Simulation summary

According to DFT (r2SCAN), the (0001) surface of Co3PtNi3 [P63/m] (10.2 Å film) has a total magnetic moment per atom of 1.22 μB/atom.
At the hybrid DFT (HSE06) level, AlAuS2 [C2/m, #12] shows an a of 6.147 angstrom, a lattice parameter b of 3.549 angstrom, a length of lattice vector c of 7.421 angstrom, a crystal density of 6.149 g cm⁻³, an avg. NN distance rNN of 2.329 angstrom and a mean S–neighbor distance (4 nearest neighbors) of 2.381 angstrom.
According to DFT (r2SCAN), BiCd2SbAs2O10 [P1, #1] has a mean Sb–neighbor distance (5 nearest neighbors) of 2.194 angstrom.
According to HSE03, the NiCo2Ir(11-20) surface [P-6m2, #187] (slab thickness = 5.2 Å) has a workfunction of 4.41 eV.
According to r2SCAN+rVV10, the (11-20) surface of IrRhNi2Al4 [R-3m] (10.4 Å film) has a surface energy γ of 1.90 J/m2.
At the DFT (r2SCAN) level, oxide argyrodite Li6PO5Br shows an a of 8.271 angstrom. Experimentally, it has a = 8.297 Å (X-ray diffraction).
At the PET-OMat-S (machine-learned potential) level, Pt3Ru2Cr [Amm2, #38] shows a bulk modulus of 248 GPa.
According to PBEsol+D3, a neutral Ge monovacancy (site 3 of 5) in SiGe5N8 [Pm, #6] (supercell size: 28 atoms, reference: pure elements) (remark: doubtful: it includes the strain energy of another functional's geometry) has a ΔEf of 9.16 eV.